First-principles data

[PBE] ZnAg₃ in #221: density of states N(E) averaged over approximately E_F ± 0.2 eV = 0.267 states/eV per atom, avg. Fermi velocity v_F = 12.38 10⁵ m/s
[SCAN] Mo₂Hf₂CN₃ in #166: density of states N(E) averaged over approximately E_F ± 0.2 eV = 0.435 states/eV per atom
[CHGNet 0.3.0 (machine-learned potential)] CdHgSeTe in R3m, at 1 GPa: V/N = 32.2 Å3/atom
[PBEsol] Bi₂Al₂Li₃ in #12, fixed Li₃Al₂Sb₂ cell: density of states N(E) averaged over approximately E_F ± 0.2 eV = 0.265 states/eV per atom
[PET-OMat-S (machine-learned potential)] BAlSb₂ in #156: V/N = 24.1 Å3/atom
[PBE] zinc oxide, uniaxial [0001] strain of +2.4%: computed minimum direct band gap = 0.656 eV [experimental value: unstrained ZnO (P63mc): band gap = 3.4 eV (298 K)]
[PET-OMat-S (machine-learned potential)] Ag₄Pd₃Pt₂Fe₃ in #10 (remark: not the ground state): V/N = 15.5 Å3/atom
[WC] CuNiCo₁₀ in #156: total magnetic moment per atom = 1.41 Bohr magnetons per atom
[PBEsol] GaIn₂N₃ in #6, +2.4% strain along the [010] axis, no transverse cell relaxation: E_strain = 5.785 meV/atom, uniaxial stress (+ tensile, − compressive) = 5.620 GPa
[PBEsol] ScGa₂InN₄ in #156 (remark: doubtful): low-frequency dielectric constant = 12.3
[PBE] LuYLa₂O₆ in #156, (0001) biaxial strain, ε = -1.5% (remark: doubtful): hole effective mass (harmonic mean over directions) = 1.274 m₀
[PBEsol] HgInO in #67 (remark: doubtful): calculated density = 9.248 g/cc, mean distance between the mercury site and the 2 closest atoms = 2.137 angstrom
[LDA] lead(II) oxide, 2D form, uniaxial strain of +3% in the sheet plane, transverse to the shortest primitive vector: E_strain = -0.245 meV/atom, uniaxial membrane stress (negative in compression) = -0.042 N/m
[AM05] SnHfSr₂O₆ in #12, (001) biaxial strain, ε = +1%: E_strain = 2.173 meV/atom, mean in-plane stress σ_∥ (positive = tensile) = 2.800 GPa
[optB88-vdW] CuCs₂F₄ in #139 (remark: doubtful: it includes the strain energy of another functional's geometry): enthalpy of formation = -2.58 eV per atom
[MACE-MPA-0 (machine-learned potential)] NbHfBaKO₆ in #216 (remark: without LO-TO splitting): highest optical phonon frequency at Γ = 800 1/cm
[MACE-MPA-0+D3(BJ) (machine-learned potential)] AlB₃N₃P in #8: V/N = 11.1 Å3/atom
[r²SCAN] BiGaInCl in #156, fixed InGaSbCl cell: density of states N(E) averaged over approximately E_F ± 0.2 eV = 0.314 states/eV per atom
[RPBE] beta-gallium(III) oxide in #12: computed minimum direct band gap = 2.425 eV [experimental value: smallest direct gap = 4.9 eV (β, ARPES)]
[rVV10] W2MoGeSi5 in Cm, +3% biaxial strain in the (100) plane: density of states N(E) averaged over approximately E_F ± 0.2 eV = 0.135 states/eV per atom
[LDA] WHfO₅ in #31: lattice parameter a = 3.812 angstrom, unit cell dimension b = 3.871 angstrom, lattice parameter c = 13.13 angstrom, calculated density = 7.585 g/cc, mean NN distance = 1.885 angstrom, shortest bond length from W to its first coordination sphere = 1.779 angstrom
[LDA] In7P6As in Imm2, -0.5% uniaxial strain along [001] (remark: doubtful: the gap is so narrow that the bands may be crossed or inverted): computed E_gap = 0.02 eV
[PBEsol] RuZrN₂ in #123, fixed ZrCrN₂ cell: total magnetic moment per atom = 0.11 Bohr magnetons per atom
[HSE06@PBE] Al₂YInN₄ in #111, +1.5% (110) biaxial strain, out-of-plane dimension fixed: computed minimum direct band gap = 2.751 eV
[optB88-vdW] TiS3 in P21/m: V/N = 18.8 Å3/atom [experimental value: volume = 18.12 Å³/atom (293 K, diffraction)]
[PBEsol] TiHfSi₂ in #11: shortest bond length from Ti to its first coordination sphere = 2.578 angstrom, longest Ti bond length in the first coordination shell = 2.813 angstrom
[PBEsol] WNbO₅ in #107: V/N = 18.3 Å3/atom
[HSE06@PBE] Hf₂SrPbO₆ in #123, 3 GPa: computed E_gap = 4.66 eV
[PBEsol] LiNaSe₂ in #194, fixed NaLiS₂ cell: computed minimum direct band gap = 0.678 eV
[PBEsol] InCuBr₄ in #166: calculated density = 5.193 g/cc, mean NN distance = 2.360 angstrom, lattice parameter a = 5.687 angstrom, lattice parameter c = 17.05 angstrom, mean first-shell distance at the Br site = 3.059 angstrom
[LDA] In3GaSe2S2 in P3m1, +3% biaxial strain in the (0001) plane (remark: doubtful: the gap is so narrow that the bands may be inverted): average electron effective mass = 0.35 m₀
[PBEsol] LiMgH2 in P4/mmm: V/N = 11.8 Å3/atom